Computed values

fluorite-type PtGa2 [Fm-3m], +3.38% shear strain between [110] and [001] by DFT (PBEsol) => DOS within ~0.2 eV of EF 0.386 states/eV per atom, ⟨vF⟩ 10.32 10⁵ m/s, orientationally averaged unscreened plasma frequency 8.264 eV, directionally averaged resistivity–mean free path product 8.087 10⁻¹⁶ Ω m², E_strain 2.012 meV per atom, shearing stress 1.070 GPa
tetragonal TiTaW2 [P4mm, tetragonal] by r2SCAN meta-GGA => DOS within ~0.2 eV of EF 1.106 states/eV per atom, ⟨vF⟩ 4.267 10⁵ m/s, Hill shear modulus 69.17 GPa, VRH Young's modulus 187.2 GPa, elastic stiffness coefficient c11 333.5 GPa, elastic stiffness coefficient c12 172.4 GPa
RuRhAgCu [F-43m] by r2SCAN meta-GGA => DOS within ~0.2 eV of EF 0.814 states/eV per atom, ⟨vF⟩ 3.706 10⁵ m/s, near-EF spin polarization -53.53 %, maximum spin magnetic moment on a single atom 1.964 Bohr magnetons
hexagonal Zr2HfC [P6_3/mmc, hexagonal] by r2SCAN meta-GGA => DOS within ~0.2 eV of EF 0.495 states/eV per atom, Hill shear modulus 80.20 GPa, VRH Young's modulus 199.0 GPa, elastic stiffness coefficient c11 266.7 GPa, elastic stiffness coefficient c12 81.72 GPa, elastic stiffness coefficient c13 59.34 GPa
hcp Cd [P63/mmc] by DFT (PBE) => DOS within ~0.2 eV of EF 0.319 states/eV per atom, ⟨vF⟩ 11.41 10⁵ m/s
L10 AuCu [P4/mmm, tetragonal], +1% biaxial strain in the (001) plane by DFT (PBEsol) => DOS within ~0.2 eV of EF 0.311 states/eV per atom, ⟨vF⟩ 11.05 10⁵ m/s, orientationally averaged unscreened plasma frequency 8.552 eV, in-plane Drude plasma frequency 8.629 eV, Drude plasma frequency for light polarized along c 8.395 eV, directionally averaged resistivity–mean free path product 7.829 10⁻¹⁶ Ω m²
hcp Mg by PW91 (remark: doubtful) => DOS within ~0.2 eV of EF 0.381 states/eV per atom
Nb by DFT (PBEsol) => DOS within ~0.2 eV of EF 1.495 states/eV per atom, ⟨vF⟩ 5.695 10⁵ m/s, orientationally averaged unscreened plasma frequency 9.383 eV, directionally averaged resistivity–mean free path product 3.853 10⁻¹⁶ Ω m² [measured: plasma energy 7.21 eV (from infrared Drude fit, optical), product of resistivity and mean free path 3.72 10⁻¹⁶ Ω m² (the material constant of Mayadas et al.)]